DFT results

Within PBE+D3(BJ), ordered Ga$_{0.5}$Al$_{0.5}$As in P3m1 (under 1 GPa) is found to have an electron effective mass of 0.08 m_e.
Within LDA, rubidium graphite in P6/mmm (uniaxial strain ∥ [0001]: -1%) is found to have a volume per atom of 12.8 Å³/atom.
Cd$_{2}$HgSeTe$_{2}$ in P3m1 (biaxially strained by +1.5% in the (0001) plane) was studied in PBEsol, where its volume per atom equals 32.9 Å³/atom.
Within PBEsol, zinc metaphosphate in Cc is found to have a volume per atom of 13.4 Å³/atom. Experimentally, it has a volume of 13.17 Å³/atom (293 K, diffraction).
Within PBE, a freestanding sheet of vanadium disulfide is found to have a mean NN distance of 2.352 Å, a height difference Δz between the highest and lowest atoms of 2.937 Å, a unit-cell parameter a of 3.182 Å and an average distance from the V site to its 6 nearest neighbors of 2.352 Å.
Within PBE+D3(BJ), ZnNTe$_{3}$ in C2/m is found to have a unit-cell parameter a of 6.371 Å, a lattice parameter b of 10.86 Å, a cell parameter along the c axis of 7.210 Å, a crystal density of 6.528 g/cm³ and an angle β between the conventional lattice vectors a and c of 109.5 deg.
Li$_{2}$SnN$_{2}$ in P$\bar{3}$m1 ([0001], [1$\bar{1}$00] shear strain component = +1.12%) was studied in MACE-MPA-0 (machine-learned potential), where its elastic strain energy equals 0.294 meV per atom and its shearing stress (τ) equals 0.816 GPa.
Within PBE+D3(BJ), ordered In$_{0.875}$Al$_{0.125}$As in P$\bar{4}$2m is found to have a volume per atom of 28.2 Å³/atom.
Within HSE06, YGaInN$_{3}$ in P3m1 is found to have a calculated lowest direct band-gap energy E$_{dir}$ of 2.548 eV.
Within r2SCAN, TaW$_{3}$Ag in Cm (uniaxial strain ∥ [001]: +2%) is found to have a unit-cell parameter a of 13.28 Å, a lattice parameter b of 4.565 Å, a cell parameter along the c axis of 2.771 Å, a crystal density of 16.76 g/cm³, a mean NN distance of 2.731 Å and a minimum first-shell distance around Ag of 2.771 Å.
TiCu3O4 in P2/m (at 1.5 GPa) was studied in WC, where its calculated band gap equals 0.00 eV. As measured, TiCu3O4 (phase not stated) at ambient pressure has an optical gap of 2.15 eV ((Ahν)^1/2 plot, UV-Vis DRS Tauc plot).
Within r2SCAN, CaMgCoF$_{6}$ in P$\bar{3}$1c is found to have a magnetic moment of 0.33 μ_B/atom.